Computed values

Q: What does PBE give for LaSi2TaO8 (space group I-4)?
A: The hole mass (harmonic mean over directions) is 1.270 m_e.

Task: estimate the GFN1-xTB (tight binding) result for In3P2As (space group P3m1) (biaxial ε_∥ = +0.75%, (0001) plane).
Answer: energy relative to the unstrained cell 1.004 meV/atom and mean in-plane stress, positive in tension 0.791 GPa

Q: What does LDA give for Cs2LiBiBr6 (space group P4/mmm) (in the Cs2LiBiI6 lattice)?
A: The calculated smallest direct gap is 0.967 eV.

Task: estimate the PBE result for Ga2PSb (space group P-4m2).
Answer: lattice constant a 4.138 Å, lattice constant c 5.885 Å, density 4.815 g/cm³ and mean distance to the nearest neighbour 2.497 Å

Q: What does LDA give for TiF2Br2 (space group Cmmm) (+2% biaxial strain in the (010) plane)?
A: The energy relative to the unstrained cell is 9.635 meV/atom and the mean in-plane stress, positive in tension is 3.192 GPa.

Task: estimate the PBEsol result for CoRhAl2 (space group P4/mmm) (at 12 GPa).
Answer: calculated band gap 0.00 eV

Q: What does PBE+D3(BJ) give for K4P3 (space group Cmcm)?
A: The density of states within about 0.4 eV of the Fermi level is 0.264 states/eV per atom.

Task: estimate the HSE06 result for HfZr2SiO8 (space group Amm2).
Answer: calculated band gap 5.13 eV

Q: What does LDA give for In5AlPSb5 (space group Cm)?
A: The shortest distance from P to its first shell of neighbours is 2.552 Å and the longest distance from P to its first shell of neighbours is 2.621 Å.

Q: What does PBEsol give for AlInN2 (space group R-3m) (in the ScInN2 lattice)?
A: The calculated smallest direct gap is 1.095 eV.
In experiments on Al0.5In0.5N (alloy, wurtzite, P63mc), the optical gap is 2.56 eV (film, sputtered on sapphire, degenerate n-type 10^20-10^21 cm-3, Burstein-Moss shifted).

Q: What does PBE give for IrPtO4 (space group Pmmm)?
A: The longest distance from Pt to its first shell of neighbours is 2.032 Å.

Task: estimate the PBE result for Ta3W4Ag (space group Pm) (under uniaxial strain of -0.5% in the [010] direction).
Answer: longest distance from W to its first shell of neighbours 3.317 Å and mean transverse strain 0.169 %

Q: What does SevenNet-l3i5 (machine-learned potential) give for LuTiSi2O7 (space group C2/c)?
A: The formation energy is -3.00 eV/atom.

Task: estimate the HSE06 result for Sn2ZrTiO6 (space group P4/mmm) (in the Pb2ZrTiO6 lattice).
Answer: calculated band gap 2.50 eV

Task: estimate the GLLB-SC result for wurtzite zinc selenide (space group P6_3mc).
Answer: calculated smallest direct gap 2.164 eV
Experiment gives it a band gap of 2.8 eV (wurtzite, 300 K, direct).

Task: estimate the SevenNet-0 (machine-learned potential) result for Hf2ZrSnO8 (space group Pmm2) (remark: without LO-TO splitting).
Answer: highest zone-center phonon 658 cm-1

Task: estimate the PBE result for cubic barium titanate.
Answer: calculated smallest direct gap 1.928 eV
Experiment gives it a band gap of 3.41 eV (thermal gap from high-temperature equilibrium conductivity (above 600 C), conductivity minimum vs PO2).

Task: estimate the LDA result for SnSSe (space group R3m) (in the WSSe lattice).
Answer: calculated band gap 0.00 eV
As measured, SnSSe (alloy, P-3m1) has a band gap of 1.59 eV (nanostructure, diffuse reflectance).

Task: estimate the SCAN result for sphalerite (zinc sulfide) (under uniaxial strain of +1.6% in the [001] direction).
Answer: electron effective mass 0.19 m_e
Measurements on unstrained ZnS (F-43m) find an electron mass of 0.2 m_e (infrared cyclotron resonance in pulsed fields).

Task: estimate the GFN1-xTB (tight binding) result for SnSi7C8 (space group R3m).
Answer: calculated band gap 1.94 eV

Q: What does PET-OMat-S+D3(BJ) (machine-learned potential) give for wolframite-type MgWO4 (space group P2/c) (+0.8% biaxial strain in the (100) plane)?
A: The volume is 11.3 Å³/atom.
In experiments on unstrained MgWO4 (P2/c), the volume is 10.98 Å³/atom (diffraction).

Task: estimate the PBEsol result for RuCoSi2 (space group P21) (-3% biaxial strain in the (001) plane).
Answer: volume 11.5 Å³/atom

Q: What does PBE+D3(BJ) give for WMoS4 (space group P-6m2) (biaxial ε_∥ = +1.5%, (0001) plane)?
A: The volume is 17.8 Å³/atom.

Task: estimate the r2SCAN result for L11 CuPt (space group R-3m) (remark: doubtful).
Answer: density of states within about 0.2 eV of the Fermi level 0.397 states/eV per atom